Crystal & Symmetry & Case & Functional & Remark & Result & lab value \\
\hline
In4Sn & C2/m & - & PW91 & - & density of states within about 0.2 eV of the Fermi level 0.455 states/eV per atom & - \\
tetragonal Al₂NP(100) slab & #115 & 8.9 Å slab & r2SCAN & - & ionization potential 4.9 eV & - \\
Mg4GeSiO8 & P3m1 & Ag substituting for Mg (site 2 of 2), 25% Ag & PW91 & - & net spin moment of the cell 1 μB; largest spin moment on one atom 0.443 μB & - \\
orthorhombic SnGeSe₂ & #26 & - & HSE06@PBE & - & theoretical smallest direct gap 1.201 eV & - \\
tetragonal CoFeB₂(100) slab & #119 & 7.3 Å slab & PBEsol & - & density of states within about 0.2 eV of the Fermi level 0.668 states/eV per atom; spin polarisation near the Fermi level -42.95 %; largest spin moment on one atom 1.772 μB & - \\
3C-silver & - & - & PBEsol & - & density of states within about 0.4 eV of the Fermi level 0.277 states/eV per atom; Drude plasma energy (mean over directions) 9.218 eV; resistivity times mean free path, ρλ (mean over directions) 8.346 10⁻¹⁶ Ω m² & plasma energy 9.1 eV (Drude model parameter) \\
RhPt & R-3m & (11-20) surface, 8.2 Å film & PBEsol & - & mean distance to the nearest neighbour 2.625 Å; distance between the film's outermost nuclei 6.692 Å; shortest distance between two atoms 2.577 Å & - \\
wurtzite GaP & P63mc & (11-20) surface, 7.7 Å film & PBEsol & - & ionization potential 5.5 eV & GaP (F-43m): ionisation energy 6.01 eV \\
monoclinic germanium phosphide & #12 & atomically thin sheet, N = 3 layers & HSE06@PBE & - & theoretical smallest direct gap 1.282 eV & bulk GeP (C2/m): band gap 0.9 eV \\
Ca2Si3C & R32 & neutral Ca vacancy (next to 4 C, 6 Ca and 10 Si), 24-atom cell & PBE & - & mean outward shift of the defect site's first shell of neighbours -0.029 Å; largest shift of a host atom 0.192 Å & - \\
Ta3SbO10 & Pm & neutral O vacancy (site 6 of 10), 28-atom cell & PBEsol & - & mean outward shift of the defect site's first shell of neighbours -0.297 Å; largest shift of a host atom 0.998 Å & - \\
tetragonal ZnIr₂B₂(101) slab & #139 & 11.5 Å slab & LAK & - & theoretical band gap 0.0 eV & - \\
rhombohedral AlGaSc₂O₆ & #146 & neutral aluminum-site vacancy, 40 atoms per supercell, pure elements as reference & PBEsol & - & defect formation energy 12.6 eV & - \\
trigonal SnSi₄C₅ & #156 & neutral silicon-site vacancy (site 2 of 4), 30 atoms per supercell, pure elements as reference & r2SCAN & doubtful: it includes the strain energy of another functional's geometry & defect formation energy 7.2 eV & - \\
fcc platinum(110) slab & - & 15.2 Å slab & PBEsol & - & work function 5.4 eV & work function 5.35 eV (fcc, (110) face) \\
cubic gallium arsenide & - & - & PBE & - & lattice constant a 5.748 Å; density 5.060 g/cm³; mean distance to the nearest neighbour 2.489 Å; mean distance from Ga to its 4 nearest neighbours 2.489 Å & a = 5.653 Å (cubic), density 5.31 g/cm³ (crystalline) \\
monoclinic Si₄C₂SnGe & #6 & - & MACE-MPA-0 (machine-learned potential) & - & shear modulus (Hill average) 41.61 GPa; Young's modulus (Hill average) 109.3 GPa; highest zone-centre vibration of the computed cell 604.0 cm⁻¹; energy of mixing from Si2CGe and Si2CSn in the Pmn21 structure 5.864 meV/atom & - \\
monoclinic Ni₄Co(001) slab & #12 & 15.7 Å slab & PBEsol & - & work function 4.7 eV & - \\
α-cristobalite SiO2 & P41212 & - & HSE06+D3(BJ) & - & theoretical band gap 7.5 eV & SiO2 (amorphous, fused silica): band gap 9.0 eV (298 K) \\
PtTeSe & - & atomically thin sheet & RPBE & doubtful & electron affinity 3.6 eV & - \\
trigonal Mo₂S₂SeTe & #156 & neutral tellurium-site vacancy, simulation box of 24 atoms & r2SCAN+D3(BJ) & - & mean outward shift of the defect site's first shell of neighbours -0.058 Å; largest shift of a host atom 0.084 Å & - \\
AlSb & F-43m & neutral Al interstitial, 32-atom cell, Sb-rich & LDA & - & defect formation energy 2.8 eV & - \\
monoclinic AgNaN₂O₄ & #8 & - & PBEsol & - & energy of formation -0.7 eV per atom & - \\
4H-niobium diselenide & #187 & - & PBE+D3(BJ) & - & volume 21 Å³ per atom & volume 22.24 Å³/atom (diffraction) \\
orthorhombic AlGaIn₂Sb₄ & #25 & - & r2SCAN & - & shear modulus (Hill average) 26.93 GPa; Young's modulus (Hill average) 68.55 GPa; Poisson's ratio (Hill average) 0.273; Vickers hardness (empirical estimate) 4.067 GPa; longitudinal speed of sound in a polycrystal 4.045 km/s; transverse speed of sound in a polycrystal 2.262 km/s & - \\
In2AlSb2As & P3m1 & (11-20) surface, 4.4 Å film & PBEsol & - & ionization potential 5.1 eV & - \\
Ge2Sb2Te5 & Cm & - & PBE & - & lattice constant a 13.64 Å; lattice constant b 6.104 Å; lattice constant c 9.627 Å & - \\
monoclinic SnVS₂Se₂ & #12 & - & PBE+D3(BJ) & - & lattice constant a 12.71 Å; lattice constant b 3.490 Å; lattice constant c 6.484 Å; density 5.094 g/cm³; mean distance to the nearest neighbour 2.472 Å; β of the conventional cell 117.4 ° & - \\
tetragonal SnHfSr₂O₆(100) slab & #87 & 8.5 Å slab & LDA & - & mean distance to the nearest neighbour 2.085 Å; distance between the film's outermost nuclei 7.658 Å; shortest distance between two atoms 1.911 Å & - \\
orthorhombic NiCoSi₂(100) slab & #31 & 9.5 Å slab & PBE & - & surface energy 2.0 J/m² & - \\
OsRuB4 & Pmm2 & (110) surface, 9.7 Å film & PBE & doubtful: it includes the strain energy of another functional's geometry & surface energy 2.0 J/m² & - \\
trigonal GeSi₃(112̄0) slab & #156 & H-passivated thin film, t = 7.7 Å & LDA & - & surface energy relative to the bulk and H2 molecules 0.163 J/m² & - \\